According to r²SCAN+D3(BJ)-ATM, Hf substituting for Lu in LuCuO2 (R-3m) (1 in 7) has a calculated maximum gap around the Fermi energy of 2.593 eV and a calculated electronic gap between occupied and empty levels of 0.000 eV.
At the AM05 level, a neutral germanium monovacancy (V$_{\mathrm{Ge}}$) (site 2 of 5) in Ti$_5$Pt$_4$NiGe$_5$ (Cm, No. 8) (supercell of 45 atoms) (remark: doubtful: the moment doesn't fit the electron count, so bands are partly filled on this k-mesh) shows a calculated maximum gap around the Fermi energy of 0.236 eV and a calculated electronic gap between occupied and empty levels of 0.000 eV.
At the HSE06+D3(BJ) level, Sb$_2$Se$_2$Te (R-3m, No. 166) shows a calculated maximum gap around the Fermi energy of 0.715 eV and a calculated electronic gap between occupied and empty levels of 0.715 eV.
At the SCAN0 level, MgSc$_2$GeO$_6$ (R3, No. 146) shows a calculated maximum gap around the Fermi energy of 7.413 eV and a calculated electronic gap between occupied and empty levels of 7.413 eV.
According to HSE, Nb substituting for Mo in W2MoSe2Te4 (P-6m2) (1 in 4) (remark: doubtful) has a calculated maximum gap around the Fermi energy of 0.727 eV, a total magnetic moment per cell of 0.000 μ_B and a maximum local spin moment of 0.000 μ_B.
According to HSE06+D3(BJ), lead incorporated on the antimony sublattice (Pb$_{\mathrm{Sb}}$) (site 2 of 3) in ScSb$_3$Se$_3$Te$_3$ (Cm, No. 8) (site fraction 1/9) has a calculated maximum gap around the Fermi energy of 0.503 eV and a calculated electronic gap between occupied and empty levels of 0.000 eV.
At the HSE level, YSc$_4$Al$_3$N$_8$ (R3m, No. 160) shows a calculated maximum gap around the Fermi energy of 1.150 eV and a calculated electronic gap between occupied and empty levels of 1.150 eV.
At the GGA-PBEsol level, calcium incorporated on the barium sublattice (Ca$_{\mathrm{Ba}}$) in Ba$_2$LaNbO$_6$ (C2/m, No. 12) (site fraction 1/6) shows a calculated maximum gap around the Fermi energy of 3.187 eV and a calculated electronic gap between occupied and empty levels of 3.187 eV.
When WO3 (P21/c) is measured, the band gap is 2.8 eV (n-type). At the GGA-PBEsol level, rhenium incorporated on the tungsten sublattice (Re$_{\mathrm{W}}$) (site 1 of 2) in monoclinic tungsten trioxide (P2$_1$/c, No. 14) (site fraction 1/8) (remark: doubtful) shows a calculated maximum gap around the Fermi energy of 0.372 eV.
At the TPSSh level, silicon incorporated on the germanium sublattice (Si$_{\mathrm{Ge}}$) (site 2 of 2) in SnGe$_3$Se$_8$ (C2, No. 5) (with 8.33% silicon) shows a calculated maximum gap around the Fermi energy of 2.437 eV and a calculated electronic gap between occupied and empty levels of 2.437 eV.
At the HISS level, arsenic incorporated on the nitrogen sublattice (As$_{\mathrm{N}}$) in Ga$_3$AlN$_3$P (R3m, No. 160) (site fraction 1/12) (remark: doubtful) shows a calculated maximum gap around the Fermi energy of 0.873 eV.
According to DFT-LDA, selenium incorporated on the arsenic sublattice (Se$_{\mathrm{As}}$) (site 6 of 7) in Ga$_5$Al$_3$PAs$_7$ (P1, No. 1) (site fraction 1/14) has a calculated maximum gap around the Fermi energy of 0.768 eV and a calculated electronic gap between occupied and empty levels of 0.000 eV.
At the r²SCAN level, CsRb$_2$BiF$_6$ (R3, No. 146) shows a calculated maximum gap around the Fermi energy of 5.301 eV and a calculated electronic gap between occupied and empty levels of 5.301 eV.
At the GGA-PBEsol level, a neutral gallium monovacancy (V$_{\mathrm{Ga}}$) (site 2 of 2) in In$_2$Ga$_2$Al$_3$P$_7$ (R3m, No. 160) (supercell of 42 atoms) (remark: doubtful: the moment doesn't fit the electron count, so bands are partly filled on this k-mesh) shows a calculated maximum gap around the Fermi energy of 0.691 eV and a calculated electronic gap between occupied and empty levels of 0.000 eV.
According to AK13, Pb5Cd2Se2Te5 (Cm) has a calculated maximum gap around the Fermi energy of 0.794 eV and a calculated electronic gap between occupied and empty levels of 0.794 eV.
At the HSE level, a 2D slab of ZrMoSe$_4$ shows a calculated maximum gap around the Fermi energy of 0.846 eV and a calculated electronic gap between occupied and empty levels of 0.846 eV.
According to r²SCAN, silver incorporated on the magnesium sublattice (Ag$_{\mathrm{Mg}}$) (site 1 of 2) in MgHgS$_2$ (P1, No. 1) (site fraction 1/8) has a calculated maximum gap around the Fermi energy of 1.295 eV and a calculated electronic gap between occupied and empty levels of 0.000 eV.
In experiments on K7NbAs4 (Pmn21), the band gap is 1.8 eV. According to DD-RSH-CAM, K$_7$NbAs$_4$ (Pmn2$_1$, No. 31) has a calculated maximum gap around the Fermi energy of 2.214 eV and a calculated electronic gap between occupied and empty levels of 2.214 eV.
At the HSE level, F substituting for O (next to 2 Pt) in Ca2PtO4 (Pbam) (1 in 16) shows a calculated maximum gap around the Fermi energy of 2.146 eV, a calculated electronic gap between occupied and empty levels of 2.146 eV, a total magnetic moment per cell of 1 μ_B and a maximum local spin moment of 0.520 μ_B.
According to HSE, a neutral potassium monovacancy (V$_{\mathrm{K}}$) in KPbIrH$_6$ (P3m1, No. 156) (supercell of 72 atoms) has a calculated maximum gap around the Fermi energy of 1.102 eV, a calculated electronic gap between occupied and empty levels of 0.648 eV, a total magnetic moment per cell of 1 μ_B and a maximum local spin moment of 0.149 μ_B.
At the HSE06+D3(BJ) level, fluorine incorporated on the chlorine sublattice (F$_{\mathrm{Cl}}$) in ZrI$_2$Cl (Amm2, No. 38) (with 25% fluorine) shows a calculated maximum gap around the Fermi energy of 0.998 eV and a calculated electronic gap between occupied and empty levels of 0.840 eV.
When Zn3WN4 (Pmn21) is measured, the band gap is 4.0 eV (powder, diffuse reflectance). According to TASK, cation-ordered wurtzite Zn$_3$WN$_4$ has a calculated maximum gap around the Fermi energy of 3.446 eV and a calculated electronic gap between occupied and empty levels of 3.446 eV.
According to r²SCAN+D3(BJ), fluorine incorporated on the chlorine sublattice (F$_{\mathrm{Cl}}$) (site 2 of 3) in La$_2$H$_2$Cl$_3$I (P3m1, No. 156) (site fraction 1/12) has a calculated maximum gap around the Fermi energy of 3.634 eV and a calculated electronic gap between occupied and empty levels of 3.634 eV.
At the DFT-LDA level, a neutral gallium-on-antimony antisite (Ga$_{\mathrm{Sb}}$) in Ga$_3$AlP$_2$Sb$_2$ (C2, No. 5) (supercell of 32 atoms) shows a calculated maximum gap around the Fermi energy of 0.635 eV and a calculated electronic gap between occupied and empty levels of 0.000 eV.
In the lab, CdSiP2 (I-42d) shows a band gap of 2.2 eV (chalcopyrite, 298 K). According to HISS, chalcopyrite cadmium silicon phosphide has a calculated maximum gap around the Fermi energy of 2.284 eV and a calculated electronic gap between occupied and empty levels of 2.284 eV.
According to r²SCAN, a neutral magnesium monovacancy (V$_{\mathrm{Mg}}$) (site 1 of 3) in Mg$_3$Cd$_3$S$_5$Se (Pm, No. 6) (supercell of 24 atoms) (remark: doubtful: the moment doesn't fit the electron count, so bands are partly filled on this k-mesh) has a calculated maximum gap around the Fermi energy of 1.709 eV and a calculated electronic gap between occupied and empty levels of 0.000 eV.
At the HSE level, boron incorporated on the silicon sublattice (B$_{\mathrm{Si}}$) (site 4 of 5) in SnGe$_2$Si$_5$ (P1, No. 1) (site fraction 1/30) shows a calculated maximum gap around the Fermi energy of 0.537 eV and a calculated electronic gap between occupied and empty levels of 0.000 eV.
Experimentally, undoped Li2ZnSnS4 (Pc) has a band gap of 2.87 eV (powder, diffuse reflectance). At the HSE level, cadmium incorporated on the lithium sublattice (Cd$_{\mathrm{Li}}$) (site 1 of 2) in wurtz-kesterite Li$_2$ZnSnS$_4$ (site fraction 1/8) shows a calculated maximum gap around the Fermi energy of 2.887 eV and a calculated electronic gap between occupied and empty levels of 0.000 eV.
At the optPBE-vdW level, germanium incorporated on the tin sublattice (Ge$_{\mathrm{Sn}}$) in Pb$_4$SnSeTe$_4$ (R-3m, No. 166) (site fraction 1/4) shows a calculated maximum gap around the Fermi energy of 0.536 eV and a calculated electronic gap between occupied and empty levels of 0.536 eV.
At the HSE level, AgFeI$_4$ (I-4, No. 82) (remark: not the ground state) shows a calculated maximum gap around the Fermi energy of 1.668 eV, a calculated electronic gap between occupied and empty levels of 1.668 eV and a maximum local spin moment of 3.809 μ_B.
According to B3LYP, hafnium incorporated on the vanadium sublattice (Hf$_{\mathrm{V}}$) in Ag$_2$VAsO$_6$ (P-1, No. 2) (site fraction 1/4) has a calculated maximum gap around the Fermi energy of 1.558 eV, a calculated electronic gap between occupied and empty levels of 1.218 eV, a total magnetic moment per cell of 1 μ_B and a maximum local spin moment of 0.335 μ_B.
At the GGA-PBEsol level, Zn$_7$S$_3$Te$_4$ (Imm2, No. 44) shows a calculated maximum gap around the Fermi energy of 0.606 eV and a calculated electronic gap between occupied and empty levels of 0.606 eV.